{"compound": "3C-SiC", "system": "+2.25% shear strain between [110] and [001]", "experimental value": "unstrained SiC (3C, F-43m): smallest direct gap = 6.0 eV (298 K)", "method": "HSE06 hybrid DFT", "calculated minimum direct band gap [eV]": 5.594}
{"compound": "Ga2GeSe", "space_group": "I-42d", "system": "at 2 GPa", "method": "revM06", "calculated minimum direct band gap [eV]": 2.768}
{"compound": "YScCO", "space_group": "P63mc, #186", "system": "on the lattice of YAlCO", "method": "HSE06 hybrid DFT", "calculated minimum direct band gap [eV]": 2.519}
{"compound": "MgAu2SnSSe3", "space_group": "Cm, #8", "method": "HSE06 hybrid DFT", "calculated minimum direct band gap [eV]": 0.683, "direction-averaged hole mass m_h (harmonic mean) [mₑ]": 0.210}
{"compound": "Al5P2As2Sb", "space_group": "R3m, #160", "system": "at 3 GPa", "method": "DFT (PBEsol)", "remark": "doubtful: the gap is so narrow that the bands may be crossed or inverted", "calculated minimum direct band gap [eV]": 0.824}
{"compound": "MgSnO3", "space_group": "P21/m, #11", "system": "-0.8% uniaxial strain along [010]", "method": "DSH", "calculated minimum direct band gap [eV]": 6.044}
{"compound": "AlP", "space_group": "P42/mnm, #136", "experimental value": "AlP (zincblende, F-43m): smallest direct gap = 3.62 eV (300 K, excitonic gap, photoluminescence)", "method": "HISS", "calculated minimum direct band gap [eV]": 2.921}
{"compound": "PH4Br", "space_group": "P4/nmm, #129", "system": "+3% shear strain between [100] and [001]", "method": "DD-r2SCANH", "calculated minimum direct band gap [eV]": 6.662}
{"compound": "Sc6InAlN8", "space_group": "R3m, #160", "method": "RS-DDH", "calculated minimum direct band gap [eV]": 2.064}
{"compound": "CdGeP2", "space_group": "P-4m2", "experimental value": "CdGeP2 (I-42d): band gap = 1.8 eV", "method": "HISS+SOC", "calculated minimum direct band gap [eV]": 0.780}
{"compound": "layered LiNbO2", "system": "+3% uniaxial strain along [11-20], other dimensions held", "method": "AM05", "calculated minimum direct band gap [eV]": 1.362}
{"compound": "AuCuIn2Te4", "space_group": "I-42m, #121", "method": "B3LYP", "calculated minimum direct band gap [eV]": 0.488}
{"compound": "SrSiTeO6", "space_group": "P-6c2", "system": "on the lattice of BaSiTeO6", "method": "r2SCAN+D3(BJ)-ATM", "calculated minimum direct band gap [eV]": 4.136}
{"compound": "MgZn2O3", "space_group": "Immm, #71", "experimental value": "MgZn2O3 (alloy, P63mc): band gap = 3.99 eV (film, optical transmission)", "method": "r2SCAN0", "calculated minimum direct band gap [eV]": 5.436}
{"compound": "Ca3Zn3BiSb2H3", "space_group": "R3, #146", "method": "DD-RSH-CAM", "calculated minimum direct band gap [eV]": 2.092}
{"compound": "SnO", "space_group": "Pmn21, #31", "system": "+0.75% shear strain between [100] and [010]", "experimental value": "unstrained SnO (P4/nmm): smallest direct gap = 2.27 eV", "method": "HSE06 hybrid DFT", "calculated minimum direct band gap [eV]": 2.769}